compound; symmetry; system; measured; theory; remark; result
InH3; Pm-3m, no. 221; -; -; revPBE; -; near-Fermi-level density of states (DOS, window half-width ≈ 0.4 eV) 0.115 states/eV per atom
InBNSb; P3m1; -0.75% biaxial strain in the (11-20) plane; -; PBE; -; V/N 17.5 Å3/atom
HfNb2N3; P2/m, no. 10; pressurized to 10 GPa; -; r2SCAN; -; "lattice parameter along the a axis 5.422 Å; b lattice parameter 3.107 Å; c 7.601 Å; density 10.54 g/cm3; avg. NN distance rNN 2.180 Å; minimum distance from Hf to its nearest neighbors 2.169 Å"
FeB-type TiSi; Pnma; +1% uniaxial strain along [001]; -; r2SCAN; -; "near-Fermi-level density of states (DOS, window half-width ≈ 0.2 eV) 0.284 states/eV per atom; strain energy Es 1.266 meV atom⁻¹; uniaxial stress (+ tensile, − compressive) 2.830 GPa"
Ru3PtPdNi; Pmm2, no. 25; +2% biaxial strain parallel to (001), zero out-of-plane strain; -; PBE; -; "near-Fermi-level density of states (DOS, window half-width ≈ 0.2 eV) 1.603 states/eV per atom; strain energy Es 18.04 meV atom⁻¹; ⟨σ∥⟩ (tension positive) 10.05 GPa"
NaCrO2; C2/m, no. 12; +3% biaxial strain parallel to (001), zero out-of-plane strain; -; PBEsol; -; "avg. NN distance rNN 2.118 Å; minimum distance from Na to its nearest neighbors 2.388 Å; maximum first-shell Na–neighbour separation r_max 2.398 Å"
GeSi5N8; Pm, no. 6; -2.4% biaxial strain parallel to (100); -; GFN1-xTB (tight binding); -; "strain energy Es 14.20 meV atom⁻¹; ⟨σ∥⟩ (tension positive) -8.348 GPa"
ZnV2O4; I41/amd; +2.4% uniaxial strain along [110], other dimensions held; -; PBE; -; total magnetic moment per atom 0.00 μ_B/atom
GaInAsBi; Pmm2; -; -; PBEsol; -; ΔHf -0.04 eV/atom
Ca2ScTaO6; Pmm2, no. 25; -; -; MACE-MPA-0 (machine-learned potential); without LO-TO splitting; maximum zone-center phonon frequency (no LO-TO splitting) 794 cm-1
YV4Tl8; I4/mmm; -; -; PBE; -; total magnetic moment per atom 0.00 μ_B/atom
Sn3SiO8; R-3, no. 148; +0.5% biaxial strain parallel to (0001); -; optB88-vdW; -; electron effective mass 0.12 m_0
Pb2ZrTiO6; I4mm, no. 107; -; -; PBE; -; ΔHf -2.38 eV/atom
LiNbO3; C2/m, no. 12; -; LiNbO3 (R3c): optical gap 3.85 eV (optical absorption); GLLB-SC; -; theoretical band gap 6.07 eV
Ag2ClBr; Amm2; -; -; PBEsol; -; "lattice parameter along the a axis 3.829 Å; b lattice parameter 3.751 Å; c 11.78 Å; density 6.497 g/cm3; avg. NN distance rNN 2.742 Å"
PbZnTe2; P-4m2, no. 115; -; -; LDA; without LO-TO splitting; maximum zone-center phonon frequency (no LO-TO splitting) 167 cm-1